First-principles data

Experiment gives PtTe2 (P-3m1) a volume of 24.43 Å³/atom (diffraction). Within DFT (LDA), moncheite (PtTe2) is found to have a volume per atom of 23.5 A^3/atom.
Within DFT-PBEsol, Na3ScAs2 (space group Cmmm) (8 GPa) is found to have a density of states within about 0.2 eV of the Fermi energy of 0.341 states/eV per atom.
Within DFT-PBE, AlCoTeSe (space group P3m1) is found to have a density of states within about 0.2 eV of the Fermi energy of 0.634 states/eV per atom and an average Fermi velocity of 4.447 10⁵ m/s.
Within DFT-PBEsol, Cd4SSe2Te (space group Pm) is found to have a compression modulus of 50 GPa.
Within GLLB-SC, PbZrO3 (space group P4mm) (on the lattice of PbTiO3) is found to have a calculated band gap of 3.96 eV.
Within r2SCAN+D3(BJ), In7GaTe4Se4 (space group Pm) is found to have a volume per atom of 32.2 A^3/atom.
Within SevenNet-0 (machine-learned potential), B2 IrGa is found to have an isotropic aggregate VP of 3.905 km/s, a transverse sound velocity vt of the polycrystalline aggregate of 1.111 km/s and a θD from elastic constants of 155.0 K.
Within RPBE+D3, defect chalcopyrite CdAl2Te4 (space group I-4) (ε_biax = +1.5% in the (001) plane) is found to have a hole effective mass mh* harmonically averaged over directions of 0.306 m_0.
In2PI (space group P-6m2) was studied in PBE+D2, where its calculated band gap equals 0.83 eV.
Within DFT-PBE, Hf3Mn (space group P4/mmm) is found to have a theoretical density of 12.90 g/cm³, an average nearest-neighbor distance ⟨dNN⟩ of 2.834 angstrom, a cell parameter a of 3.207 angstrom, a unit-cell edge length c of 7.391 angstrom and a mean radius of the first coordination shell around the hafnium site of 3.126 angstrom.
Mo4STe7 (space group P3m1) was studied in MACE-MPA-0 (machine-learned potential) (remark: doubtful: it includes the strain energy of another functional's geometry), where its E_f equals -0.33 eV per atom.
Within DFT-PBEsol, MnPC (space group Pmm2) (same cell size and shape as RePC) is found to have a magnetization M of 1.14 Bohr magnetons per atom.
PbC3 (space group P-4m2) (on the lattice of SnC3) was studied in DFT-PBE, where its stiffness matrix element C33 equals 462.8 GPa, its stiffness matrix element C44 equals 116.4 GPa, its Poisson's ratio (Hill) equals 0.305, its isotropic aggregate VP equals 6.202 km/s, its transverse sound velocity vt of the polycrystalline aggregate equals 3.283 km/s and its θD from elastic constants equals 500.4 K.
CdHgZnSe3 (space group P3m1) was studied in PBEsol+D3(BJ), where its volume per atom equals 25.6 A^3/atom.
LuYAl2O6 (space group Pmma) (Pmma-type order, 67% pairs of dissimilar atoms) was studied in DFT-PBE, where its E_f equals -3.29 eV per atom.
A nanosheet of PbSnI6 was studied in GLLB-SC, where its hole effective mass mh* harmonically averaged over directions equals 1.368 m_0.
Within DFT-PBEsol, In2Ga2NAs3 (space group Pm) (ε_biax = +1% in the (100) plane) is found to have a calculated band gap of 0.00 eV.
When unstrained BaCl2 (Pnma) is measured, the volume is 29.24 Å³/atom (diffraction). Within MACE-MPA-0 (machine-learned potential), BaCl2 (space group Pnma) (ε_biax = -0.75% in the (100) plane) is found to have a volume per atom of 30.6 A^3/atom.
AgCu2Sn (space group P-6m2) (ε_biax = +1.6% in the (0001) plane) was studied in DFT (r2SCAN), where its strain along the (0001) plane normal equals -1.425 %.
Ta2W3CN4 (space group P3m1) was studied in PET-OMat-S (machine-learned potential), where its stiffness matrix element C44 equals 153.1 GPa, its Poisson's ratio (Hill) equals 0.273, its isotropic aggregate VP equals 6.244 km/s, its transverse sound velocity vt of the polycrystalline aggregate equals 3.488 km/s and its θD from elastic constants equals 524.9 K.
CaBi2O4 (space group Fd-3m) was studied in BLYP (remark: doubtful: it includes the strain energy of another functional's geometry), where its relative energy E_rel (reference: R3m structure) equals 34.39 meV per atom.
Cd2AsCl (space group R-3m) was studied in DFT (LDA), where its volume per atom equals 22.3 A^3/atom.
Nb2CN (space group Pmmn) was studied in DFT-PBEsol, where its cell parameter a equals 3.126 angstrom, its unit-cell edge length b equals 4.397 angstrom, its unit-cell edge length c equals 6.275 angstrom, its theoretical density equals 8.157 g/cm³, its average nearest-neighbor distance ⟨dNN⟩ equals 2.182 angstrom and its min. Nb–1NN distance equals 2.176 angstrom.
SnGe4C (space group C2) was studied in SevenNet-l3i5 (machine-learned potential), where its volume per atom equals 20.5 A^3/atom.
Al3Ga2P3As2 (space group R3m) was studied in GFN1-xTB (tight binding), where its volume per atom equals 22.0 A^3/atom.
Pd5PbGa (space group R3m) was studied in SevenNet-l3i5 (machine-learned potential), where its volume per atom equals 16.6 A^3/atom.
Pb2HfTiO6 (space group Fm-3m) was studied in DFT-PBEsol, where its compression modulus equals 184 GPa.
Experimentally, HfSiO4 (I41/amd) has a highest zone-centre phonon of 1022 cm⁻¹ (powder, Raman spectroscopy). HfSiO4 (space group Cmmm) was studied in DFT-PBEsol (remark: without LO-TO splitting), where its maximum zone-center phonon frequency (no LO-TO splitting) equals 853 cm-1.
Within DFT-PBEsol, Cs2LiAlH6 (space group Fm-3m) (remark: without LO-TO splitting) is found to have a maximum zone-center phonon frequency (no LO-TO splitting) of 1339 cm-1.
Experimentally, FeO (Fm-3m) has a formation enthalpy of -272 kJ/mol (powder, tabulated thermochemical value). FeO (space group P42/mmc) was studied in DFT-PBEsol (remark: not the ground state; doubtful: it includes the strain energy of another functional's geometry), where its E_f equals -0.91 eV per atom.
Tl2ClI (space group Amm2) was studied in WC, where its electron effective mass equals 0.52 m_0.
Within DFT-PBEsol, delta-TiCu is found to have a min. optical phonon freq. at Γ (imag. as negative) of 202.1 cm-1.